Task: estimate the MS2 result for cubic strontium fluoride (space group Fm-3m).
Answer: elastic constant C33 129 GPa, elastic constant C44 34.3 GPa and elastic constant C66 34.3 GPa
Experiment gives it a C44 of 31.8 GPa (single crystal).

Task: estimate the vdW-DF3-opt2 result for K2Mg(CO3)2 (space group R-3m).
Answer: elastic constant C33 65.0 GPa, elastic constant C44 8.8 GPa and elastic constant C66 61.0 GPa

Task: estimate the vdW-DF-cx result for hexagonal tungsten carbide (space group P-6m2).
Answer: elastic constant C33 974 GPa, elastic constant C44 317 GPa and elastic constant C66 241 GPa
Measurements on it find a C33 of 972 GPa (single crystal, ultrasonic pulse-echo) and a C44 of 328 GPa (single crystal).

Task: estimate the BLYP result for Ru4LaSb12 (space group Im-3).
Answer: elastic constant C33 154 GPa, elastic constant C44 35.3 GPa and elastic constant C66 35.3 GPa

Task: estimate the revPBE result for Cr (chromium) (space group Im-3m).
Answer: elastic constant C33 386 GPa, elastic constant C44 94.7 GPa and elastic constant C66 94.7 GPa
Experimentally, it has a C44 of 100.8 GPa (bcc, single crystal, 298 K).

Task: estimate the optB88-vdW result for Cr2O3 (chromium(III) oxide) (space group R-3c).
Answer: elastic constant C33 331 GPa, elastic constant C44 144 GPa and elastic constant C66 90.7 GPa
Experiment gives it a C33 of 362 GPa (single crystal) and a C44 of 159 GPa (eskolaite, 298 K).

Q: What does PBE0 give for EuO (space group Fm-3m)?
A: The elastic constant C33 is 188 GPa, the elastic constant C44 is 56.6 GPa and the elastic constant C66 is 56.6 GPa.
In the lab, it shows a C44 of 54 GPa (ultrasonic velocity).

Q: What does rVV10 give for zinc blende ZnS (space group F-43m)?
A: The elastic constant C33 is 96.3 GPa, the elastic constant C44 is 44.9 GPa and the elastic constant C66 is 44.9 GPa.
When it is measured, the C44 is 45.58 GPa (zincblende).

Task: estimate the r2SCAN+U result for calcite-type cobalt carbonate.
Answer: elastic constant C33 160 GPa, elastic constant C44 54.5 GPa and elastic constant C66 76.9 GPa

Task: estimate the r2SCAN+D3 result for Li2GeO3 (lithium metagermanate) (space group Cmc21).
Answer: elastic constant C33 144 GPa, elastic constant C44 56.6 GPa and elastic constant C66 38.2 GPa

Q: What does r2SCAN+D3 give for NaCl-type rubidium bromide?
A: The elastic constant C33 is 38.7 GPa, the elastic constant C44 is 3.7 GPa and the elastic constant C66 is 3.7 GPa.
Experimentally, it has a C44 of 3.86 GPa (single crystal, 220 K).

Task: estimate the r2SCAN+D3 result for β-HfB2O5.
Answer: elastic constant C33 468 GPa, elastic constant C44 161 GPa and elastic constant C66 138 GPa